r2SCAN predicts that Ca7Ta12SiO38 [R3, No. 146] has a mean atomic volume of 13.8 A^3/atom.
r2SCAN+rVV10 predicts that Ba3Si4P6 [P2_1/m, No. 11] has a mean atomic volume of 24.0 A^3/atom. Measurements on it find a volume of 23.99 Å³/atom (diffraction).
r2SCAN gives Tl2SrO4 [Pnma, No. 62] a mean atomic volume of 14.5 A^3/atom. Measurements on it find a volume of 14.30 Å³/atom (diffraction).
r2SCAN+rVV10 predicts that TaTe4 [P4/ncc] has a mean atomic volume of 29.6 A^3/atom. Experiment gives TaTe4 (P4cc) a volume of 28.89 Å³/atom (diffraction).
HSE06 gives Bi2(TeO3)3 [P21/c] a mean atomic volume of 18.2 A^3/atom.
r2SCAN+rVV10 gives Rb2AuSb [Cmcm, No. 63] a mean atomic volume of 36.5 A^3/atom.
r2SCAN predicts that KCaBr3 [Cmcm, No. 63] has a mean atomic volume of 32.3 A^3/atom.
r2SCAN predicts that NaAg7Cr8Zr8S32 [Fmm2, No. 42] has a mean atomic volume of 20.7 A^3/atom.